First-principles data

C₂₆H₁₈Se₂ in #2, at 2 GPa / DD-PBE0 / theoretical bandgap energy 3.19 eV
Co₈NiAg in #156 / EAM (force field) / cell volume per atom 11.8 Å³/atom
Hf3ZrSb2As2 in P-3m1, P-3m1 order with 20% unlike pairs / PET-MAD-S 1.6 (machine-learned potential) / cell volume per atom 21.8 Å³/atom
NiAl2Se4 in C2/m / LDA (remark: not the ground state; doubtful) / density of states within about 0.2 eV of the Fermi energy 0.476 states/eV per atom
chalcopyrite AgAlSe₂, under uniaxial strain of +1% in the [001] direction / MS0 / median optical transition energy 5.866 eV / energy difference ΔE with respect to the unstrained lattice 0.237 meV atom⁻¹ / uniaxial stress (+ tensile, − compressive) 0.348 GPa
NbCo₆Ni₅ in #65 / r2SCAN / net spin moment 1.09 μB/atom
Sb₂SSe₂ in #9 / HSE06 / theoretical bandgap energy 1.16 eV; vs observed: Sb2SSe2 (alloy, Pnma): band gap = 1.25 eV (nanostructure, optical absorption)
V₆CuTeSe in #174, keeping the Ti₆CuTeSe lattice / HISS+SOC / density of states within about 0.2 eV of the Fermi energy 0.297 states/eV per atom
Pt₂Si in #139 / vdW-DF-cx / C13 182.4 GPa / C33 254.4 GPa / C44 58.32 GPa / ν (Hill average) 0.372 / polycrystalline longitudinal elastic wave velocity vl 4.517 km/s / shear sound speed (polycrystalline) 2.038 km/s
TaW3Te8 in P-6m2 / rev-vdW-DF2 (remark: doubtful) / density of states within about 0.4 eV of the Fermi energy 0.321 states/eV per atom
La₂GeCl₂ in #166, ε_biax = +0.8% in the (0001) plane / rev-vdW-DF2 / cell volume per atom 30.6 Å³/atom
MoRu₆ in #12, ε_biax = -2.4% in the (001) plane / PBEsol+DMFT / theoretical bandgap energy 0.00 eV
orthorhombic SiSe₂ in #72, ε_biax = +1.5% in the (001) plane / MACE-MPA-0+D3(BJ) (machine-learned potential) (remark: without LO-TO splitting) / highest Γ-point phonon frequency 453 1/cm; vs observed: unstrained SiSe2 (bulk chain structure of edge-sharing tetrahedra, Ibam): highest zone-centre phonon = 515 cm⁻¹ (Raman)
Ti₂MoGe₂Si₄ in #21, ε_biax = +1.5% in the (100) plane / r2SCAN-L / density of states within about 0.2 eV of the Fermi energy 0.326 states/eV per atom
CdPb3SSe3 in Immm, Imm2 order with 42% unlike pairs / LDA (remark: doubtful: it includes the strain energy of another functional's geometry) / formation energy -0.48 eV/atom
CaCd5As4 in P-3m1 / BLYP / formation energy -0.35 eV/atom